First-principles data

When Hf3Si2GeN8 (Cm) (at 10 GPa) is calculated with HSE06, the mean atomic volume is 10.5 Å3/atom.
When MgCd2SSe2 (Cm) is calculated with PET-OMat-S+D3(BJ) (machine-learned potential), the mean atomic volume is 26.5 Å3/atom.
We ran PBEsol on Zr4GaCdC2 (No. 187) and found that its mean atomic volume is 17.2 Å3/atom.
When IrCo6Ni5 (No. 65) is calculated with SevenNet-l3i5 (machine-learned potential), the mean atomic volume is 11.1 Å3/atom.
We ran r2SCAN on Ni2CuSn (No. 225) (under biaxial strain of -3% in the (111) plane) and found that its mean atomic volume is 12.5 Å3/atom. When unstrained Ni2CuSn (Fm-3m) is measured, the volume is 13.05 Å³/atom (diffraction).
When AuCuBr6 (R-3) (-3% biaxial strain in the (0001) plane) is calculated with PET-OMat-S (machine-learned potential), the mean atomic volume is 27.7 Å3/atom.
When α-PbO (No. 129) (-2% [100] uniaxial strain) is calculated with LDA, the mean atomic volume is 19.0 Å3/atom. Experimentally, unstrained PbO (P4/nmm) has a volume of 19.64 Å³/atom (2 K, diffraction).
We ran WC on CrInF6 (No. 148) and found that its mean atomic volume is 13.3 Å3/atom.
When B2ClBr5 (No. 6) (P = 4 GPa) is calculated with PET-MAD-S 1.6+D3(BJ) (machine-learned potential), the mean atomic volume is 23.2 Å3/atom.
We ran MACE-MPA-0 (machine-learned potential) on KSnTa2O6 (Fm-3m) and found that its mean atomic volume is 13.2 Å3/atom.
We ran HSE06 on PbV2O6 (No. 162) and found that its mean atomic volume is 12.7 Å3/atom.
When BaSc2FeO6 (No. 148) is calculated with HSE06, the mean atomic volume is 13.2 Å3/atom.
We ran r2SCAN on scheelite-type YVO4 (P = 6 GPa) and found that its mean atomic volume is 11.4 Å3/atom. Experimentally, YVO4 (I41/amd) at ambient pressure has a volume of 13.28 Å³/atom (diffraction).
We ran r2SCAN on Na2ScPSe2S2 (No. 10) and found that its mean atomic volume is 20.9 Å3/atom.
When Cr2Ir (No. 63) (under biaxial strain of -1.5% in the (001) plane) is calculated with r2SCAN, the mean atomic volume is 12.4 Å3/atom.
We ran PBEsol on AlB2N2P (P3m1) and found that its mean atomic volume is 9.4 Å3/atom.